DFT results

Compound & Space group & Theory & Remark & Formation energy [eV atom⁻¹] & experiment \\
\hline
La$_{2}$Zn$_{4}$AlGa$_{3}$ & C222 & DFT-r2SCAN & - & -0.54 & - \\
Hf$_{2}$PdSb$_{3}$ & P-4m2 & PET-OMat-S (machine-learned potential) & - & -0.47 & - \\
SbS$_{2}$ & C2/m & rVV10 & - & -0.35 & - \\
LaZn & Imma & SCAN+rVV10 & doubtful: it includes the strain energy of another functional's geometry & -0.32 & LaZn (Pm-3m): formation enthalpy = -59.99 kJ/mol, or -0.3109 eV/atom (powder, 298 K, solution calorimetry in liquid tin) \\
TiTa$_{2}$Nb$_{2}$ & C2/m & DFT-r2SCAN & - & 0.02 & - \\
AgCuNiSnTe$_{4}$ & I-4 & DFT-PBEsol & - & -0.07 & - \\
Ti$_{10}$CdIn & C2/m & optB88-vdW & doubtful: it includes the strain energy of another functional's geometry & -0.03 & - \\
AgTaPt$_{2}$ & Pmm2 & DFT-HSE06 & doubtful: it includes the strain energy of another functional's geometry & -0.38 & - \\
BeInAlSe$_{2}$S$_{2}$ & C2 & mBEEF & - & -0.92 & - \\
In$_{4}$NP$_{2}$As & Pm & DFT-PBEsol & - & -0.06 & - \\
YNi$_{3}$Cu$_{2}$ & P6/mmm & SevenNet-l3i5 (machine-learned potential) & - & -0.31 & - \\
MgZnIn$_{4}$O$_{8}$ & R3m & SCAN+rVV10 & doubtful: it includes the strain energy of another functional's geometry & -2.01 & - \\
KNaCdSnS$_{4}$ & I-4 & PET-OMAD-S (machine-learned potential) & - & -0.83 & - \\
InGa$_{2}$AlAs$_{4}$ & R3m & rVV10 & - & -0.31 & - \\
Cu2InBTe2Se2 & P1, no. 1 & DFT-r2SCAN & - & -0.21 & - \\
InGaB$_{2}$P$_{4}$ & Amm2 & DFT-r2SCAN & - & -0.12 & - \\
Sc$_{2}$AuO$_{2}$ & I4/mmm & DFT-PBEsol & - & -2.58 & - \\
Pd$_{5}$SnSe$_{2}$ & I4/mmm & HSE06+D3(BJ) & - & -0.55 & - \\
Na2TaBiO6 & Fm-3m & DFT-HSE06 & doubtful: it includes the strain energy of another functional's geometry & -1.87 & - \\
ZrTa$_{3}$Al$_{2}$C$_{2}$ & P3m1 & DFT (LDA) & doubtful: it includes the strain energy of another functional's geometry & -0.61 & - \\
Cs$_{2}$ZrSe$_{3}$ & Cmcm & DFT-PBEsol & - & -1.39 & - \\
Cd$_{2}$HgZnTe$_{4}$ & Pm & rev-vdW-DF2 & - & -0.30 & - \\
SrIr$_{3}$B$_{2}$ & P6/mmm & RPA@r2SCAN & doubtful: it includes the strain energy of another functional's geometry & -0.52 & - \\
CaAg2GeS4 & I222 & r2SCAN+rVV10 & doubtful: it includes the strain energy of another functional's geometry & -0.86 & - \\
Sc$_{3}$O & P6$_{3}$22 & optB86b-vdW & doubtful: it includes the strain energy of another functional's geometry & -1.58 & - \\
Ta$_{2}$ZnGa$_{3}$ & R-3m & DFT-PBEsol & - & -0.15 & - \\
WMo$_{5}$Al$_{2}$ & P-4m2 & DFT-PBEsol & - & -0.22 & - \\
Y$_{2}$Ru$_{2}$Zn & Immm & MACE-MPA-0 (machine-learned potential) & - & -0.36 & - \\
Zr$_{2}$PtH$_{2}$ & I4/mmm & vdW-DF2 & - & -0.69 & - \\
K2AlH5 & P4/mmm & SevenNet-0 (machine-learned potential) & - & -0.27 & - \\
CaAu2GeS4 & I222 & PBEsol+D3(BJ) & doubtful: it includes the strain energy of another functional's geometry & -0.69 & - \\
SrAu$_{2}$MgSn & I-4m2 & DFT-r2SCAN & - & -0.66 & - \\